{"formula": "BaAl2SnO6", "sg": "P4/mmm", "case": "at 4 GPa", "xc": "BEEF-vdW", "volume [Å³/atom]": 10.9}
{"formula": "CuZr2Sb3", "sg": "P-4m2, no. 115", "case": "(001) in-plane biaxial strain of +1%", "experiment": "unstrained CuZr2Sb3 (P-4m2): volume = 22.51 Å³/atom (diffraction)", "xc": "LDA", "volume [Å³/atom]": 21.3}